Computed values

DFT-PBE predicts that NaLiH<sub>2</sub>S<sub>2</sub> (Pccm) has a hole mass (harmonic mean over directions) of 1.270 m_e.
DFT-PBE gives HfCo2PdSi4 (Pm) (-0.75% biaxial strain in the (010) plane) a longest distance from Si to its first shell of neighbours of 3.021 Å and a strain normal to the (010) plane of 1.004 %.
DFT-PBE predicts that Ge<sub>7</sub>Si<sub>3</sub> (R3m) has a hole mass (harmonic mean over directions) of 0.069 m_e, a shear modulus (Hill average) of 51.44 GPa, a Young's modulus (Hill average) of 123.6 GPa, an elastic constant C11 of 144.5 GPa and an elastic constant C12 of 35.26 GPa.
BLYP predicts that β-Ge3N4 (P63/m) (+2% biaxial strain in the (0001) plane, other dimensions held) has an electron effective mass of 0.19 m_e.
PET-OMAD-S (machine-learned potential) gives HgIn (R-3m) (+2.4% biaxial strain in the (0001) plane) (remark: without LO-TO splitting) a highest zone-center phonon of 127 cm-1.
DFT-PBE gives AgAl intermetallic (R-3m) (+2.4% uniaxial strain along [0001]) a mean transverse strain of -0.697 %.
GW (G0W0@PBE) predicts that Sb2Se2Te (R-3m) (+2% biaxial strain in the (0001) plane) has a calculated band gap of 0.3 eV.
DFT-PBE gives MgAl intermetallic (R-3m) a lattice constant a of 3.031 Å, a lattice constant c of 14.69 Å, a density of 2.186 g/cm³ and a mean distance to the nearest neighbour of 3.010 Å.
DFT-PBE gives cubic perovskite SrFeO<sub>3</sub> (remark: doubtful: the k-mesh, or the interpolation on it, may be too coarse) a largest spin moment on one atom of 2.678 μB. In experiments on SrFeO3 (Pm-3m), the ordered moment is 2.96 μB (for Fe, at 2 K, by neutron diffraction, on a single crystal).
PET-OMat-S+D3(BJ) (machine-learned potential) predicts that Cd<sub>2</sub>SSe (P3m1) (-1% biaxial strain in the (0001) plane) has a volume of 27 Å³/atom.
DFT (LDA) gives Ti<sub>2</sub>S<sub>3</sub>O (Amm2) (+0.8% uniaxial strain along [010]) a density of states at the Fermi level of 0.074 states/eV per atom and a uniaxial stress, positive in tension of 1.804 GPa.
DFT-PBEsol gives a sheet of ReMoSe4 a work function of 4.3 eV.
PBE+U predicts that pyrochlore Y<sub>2</sub>Mn<sub>2</sub>O<sub>7</sub> (spins alternating (001) planes) has a largest spin moment on one atom of 2.723 μB.
PBE+D3 predicts that CuAu-ordered Ga2PAs (P-4m2) (+1.6% biaxial strain in the (001) plane) has a volume of 22 Å³/atom.
DFT-PBE predicts that CdMnTe2 (Cm) (+0.75% biaxial strain in the (001) plane) has a volume of 34 Å³/atom.
DFT-PBEsol predicts that BaPbTi<sub>2</sub>O<sub>6</sub> (barium lead titanium oxide) (Amm2) (on the lattice of BaPbZr2O6) has an electron effective mass of 1.32 m_e.